Simulation summary

The (010) surface of Zn3CdS3Se (Cm) (film 3.9 angstroms in thickness) was studied in r2SCAN, where its surface energy equals 0.4 J/m². The (110) surface of BaGeAs2 (I-42d) (13.2 Å film) was studied in PBEsol, where its calculated band gap equals 0.5 eV. Within r2SCAN, CdZnHgSSe2 (P1) is found to have a calculated band gap of 0.7 eV. Zr_Ti in Ti6Rh7Al16 intermetallic (Fm-3m) (1 in every 6 substituted) was studied in r2SCAN, where its density of states within about 0.4 eV of the Fermi level equals 0.525 states/eV per atom. Pb_Nb in NbO (niobium oxide) (Pm-3m) (1 in every 12 substituted) was studied in r2SCAN, where its substitution energy equals 4.2 eV. Within vdW-DF-cx, a neutral P vacancy (site 4 of 4) in GaAl7N4P4 (Cm) (48-atom cell) is found to have a net spin moment of the cell of 1.078 μB and a largest spin moment on one atom of 0.394 μB. Within PET-OMat-S (machine-learned potential), the (11-20) surface of FePtPdNi intermetallic (R3m) (film 4.0 angstroms in thickness) is found to have a surface energy of 1.9 J/m². Within PBEsol, Ca4Ga2N (calcium gallium nitride) (I41/amd) is found to have an elastic constant C33 of 75.29 GPa, an elastic constant C44 of 35.54 GPa, a Poisson's ratio (Hill average) of 0.217, a longitudinal speed of sound in a polycrystal of 5.322 km/s, a transverse speed of sound in a polycrystal of 3.200 km/s and an elastic Debye temperature of 373.7 K. rhombohedral NbLiO3 (R3c) was studied in PBEsol, where its shear modulus (Hill average) equals 67.10 GPa, its Young's modulus (Hill average) equals 168.8 GPa, its elastic constant C11 equals 202.2 GPa, its elastic constant C12 equals 61.04 GPa, its elastic constant C13 equals 71.59 GPa and its elastic constant C33 equals 237.3 GPa. As measured, NbLiO3 (R3c) has a shear modulus of 68 GPa, a Young's modulus of 170 GPa, a C11 of 192 GPa (trigonal ferroelectric, point group 3m, single crystal, 298 K, impedance spectroscopy resonance), a C12 of 53 GPa (single crystal, constant field), a C13 of 75 GPa (trigonal, single crystal, 293 K, ultrasonic) and a C33 of 251.7 GPa (trigonal, single crystal, 293 K, ultrasonic). Within r2SCAN, V_O^{×} (site 2 of 3) in LiSc2RuO6 (lithium scandium ruthenium oxide) (P21/c) (supercell of 40 atoms) (remark: not the ground state) is found to have a net spin moment of the cell of 10 μB and a largest spin moment on one atom of 1.737 μB. The (100) surface of Tl2MgSiSe4 (I-42m) (film 7.9 angstroms in thickness) was studied in HSE06, where its calculated smallest direct gap equals 1.823 eV. Cd6S2Se3Te (P31m) was studied in PBEsol+D3(BJ), where its hole mass (harmonic mean over directions) equals 0.181 m_e.